DFT results

1. C30H12O4 [P-1], at 8 GPa: rVV10 volume per atom 7.7 A^3/atom [experiment: C30H12O4 (P-1) at ambient pressure: volume = 9.88 Å³/atom (298 K, diffraction)]
2. Co2AgS4 [Fd-3m]: SevenNet-0 (machine-learned potential) lowest q = 0 optical phonon frequency ν_opt (minus sign if imaginary) 75.21 cm^-1
3. YPd2Bi [Fm-3m, cubic]: r²SCAN volume per atom 20.5 A^3/atom
4. indium monosulfide [P-3m1, trigonal]: HSE06+D3 volume per atom 26.9 A^3/atom [experiment: InS (Pnnm): volume = 23.29 Å³/atom (diffraction)]
5. Hf2Zr2NbS10 [P3m1, trigonal], at 1.5 gigapascals: OFR2 computed band gap 0.00 eV
6. Cs4Ge2Cl4IBr3 [Amm2, orthorhombic]: HSE06 (remark: doubtful) k (193 nm) 0.567
7. SrLuF5 [Immm]: PET-MAD-S 1.6 (machine-learned potential) lowest q = 0 optical phonon frequency ν_opt (minus sign if imaginary) -42.13 cm^-1
8. Cs2LiRhF6 [Fm-3m, cubic]: TPSSh computed band gap 3.48 eV
9. InNi7O12 [Im-3, cubic]: N12 (remark: doubtful) volume per atom 8.8 A^3/atom
10. InCoI3 [C2/m]: HSE06 computed band gap 2.23 eV
11. lithium hexafluoromolybdate(IV) [P312, trigonal], -0.5% (0001) biaxial strain: PBEsol+SOC net magnetic moment μ 0.22 μ_B/atom
12. WMoS3Se, sheet, uniaxial strain εyy = -2%, y in-plane and ⊥ shortest lattice vector: r²SCAN conduction-band effective mass 0.42 m_e
13. niobium monosulfide [P-6m2, hexagonal]: PBEsol+DMFT largest lasting magnetic moment of any d shell in the paramagnetic regime 0.099 Bohr magnetons, instantaneous d-shell moment (maximum over sites) 1.718 Bohr magnetons, quasiparticle mass renormalization 1.122
14. indium(III) selenide [R-3m, rhombohedral], at the lattice parameters of In2S3: r²SCAN+D3(BJ) mean density of states in a window of roughly ±0.2 eV centred on EF 0.090 states/eV per atom
15. CoNi4Cu3 [Cmm2]: PBEsol formation energy from the elements 0.05 eV/atom
16. Ca2PtPdPb4 [Amm2, orthorhombic]: PBEsol computed band gap 0.00 eV